DFT results

## Pt4S3Se2Te3 [P3m1]
r²SCAN+rVV10 results
volumetric mass density: 8.904 g/cm3
average nearest-neighbor distance: 2.568 Å
length of lattice vector a: 3.665 Å
cell parameter along the c axis: 22.72 Å
mean distance d_avg of the 6 nearest atoms from the Pt site: 2.573 Å

## Mg2BeP2 [P3m1]
r2SCAN results
volumetric mass density: 2.237 g/cm3
average nearest-neighbor distance: 2.387 Å
length of lattice vector a: 3.814 Å
cell parameter along the c axis: 7.043 Å

## TaV [P4/nmm], 4 + 4 superlattice
r2SCAN results
volumetric mass density: 12.21 g/cm3
average nearest-neighbor distance: 2.706 Å
length of lattice vector a: 3.177 Å
cell parameter along the c axis: 12.50 Å
average distance from Ta to its 8 nearest neighbors: 2.821 Å
average distance from V to its 8 nearest neighbors: 2.659 Å

## IrAsSe [P2_13]
r2SCAN results
volumetric mass density: 10.79 g/cm3
average nearest-neighbor distance: 2.449 Å
length of lattice vector a: 5.972 Å
average distance from As to its 4 nearest neighbors: 2.456 Å
measured: IrAsSe (pyrite type, Pa-3): density = 10.97 g/cm³ (298 K, X-ray density)

## LiZnSn [F-43m]
r2SCAN results
volumetric mass density: 5.521 g/cm3
average nearest-neighbor distance: 2.652 Å
length of lattice vector a: 6.125 Å
mean distance d_avg of the 8 nearest atoms from the Li site: 2.652 Å

## ZnCuP2O7 [P1]
PBEsol results
volumetric mass density: 4.133 g/cm3
average nearest-neighbor distance: 1.604 Å
length of lattice vector a: 4.599 Å
b-axis length: 5.158 Å
cell parameter along the c axis: 5.514 Å
mean distance d_avg of the 5 nearest atoms from the Cu site: 2.058 Å

## VPdNi [P-6m2]
r2SCAN results
volumetric mass density: 9.353 g/cm3
average nearest-neighbor distance: 2.455 Å
length of lattice vector a: 4.123 Å
cell parameter along the c axis: 2.605 Å
mean distance d_avg of the 14 nearest atoms from the Pd site: 2.698 Å

## BaSrPt2Ni2 [Imm2]
r2SCAN results
volumetric mass density: 10.71 g/cm3
average nearest-neighbor distance: 2.834 Å
average distance from Sr to its 16 nearest neighbors: 3.223 Å
average distance from Ba to its 16 nearest neighbors: 3.224 Å

## PtNiSi4 [R-3m]
r2SCAN results
volumetric mass density: 6.952 g/cm3
average nearest-neighbor distance: 2.364 Å
length of lattice vector a: 3.953 Å
cell parameter along the c axis: 19.39 Å
mean distance d_avg of the 8 nearest atoms from the Pt site: 2.473 Å

## ScZn3GaSe6 [R3m]
r2SCAN results
volumetric mass density: 5.002 g/cm3
average nearest-neighbor distance: 2.457 Å
length of lattice vector a: 3.964 Å
cell parameter along the c axis: 57.42 Å

## CaLaPdGa [F-43m]
r2SCAN results
volumetric mass density: 6.028 g/cm3
average nearest-neighbor distance: 3.167 Å
length of lattice vector a: 7.314 Å
mean distance d_avg of the 8 nearest atoms from the Pd site: 3.167 Å

## Al2CTe [I-42d]
r2SCAN results
volumetric mass density: 4.310 g/cm3
average nearest-neighbor distance: 2.175 Å
length of lattice vector a: 5.450 Å
cell parameter along the c axis: 10.04 Å
mean distance d_avg of the 4 nearest atoms from the Te site: 2.717 Å

## Ca3Mg [P6_3/mmc]
PBEsol results
volumetric mass density: 1.712 g/cm3
average nearest-neighbor distance: 3.611 Å
length of lattice vector a: 7.358 Å
cell parameter along the c axis: 5.979 Å
average distance from Mg to its 12 nearest neighbors: 3.660 Å
average distance from Ca to its 12 nearest neighbors: 3.677 Å

## Mg2Sn2GeO8 [C2]
r2SCAN results
volumetric mass density: 5.303 g/cm3
average nearest-neighbor distance: 1.969 Å
length of lattice vector a: 10.07 Å
b-axis length: 5.936 Å
cell parameter along the c axis: 5.221 Å
angle between the a and c axes of the conventional cell: 102.3 deg

## Sc2InYN4 [P4mm]
HSE06 results
volumetric mass density: 5.801 g/cm3
average nearest-neighbor distance: 2.237 Å
length of lattice vector a: 3.285 Å
cell parameter along the c axis: 9.277 Å
mean distance d_avg of the 6 nearest atoms from the Y site: 2.354 Å

## hexagonal diamond (C)
r2SCAN results
volumetric mass density: 3.526 g/cm3
average nearest-neighbor distance: 1.537 Å
length of lattice vector a: 2.503 Å
cell parameter along the c axis: 4.169 Å
mean distance d_avg of the 4 nearest atoms from the C site: 1.543 Å
measured: a = 2.518, c = 4.183 Å (polycrystal, XRD Rietveld refinement); C (graphite 2H, P63/mmc): density = 2.255 g/cm³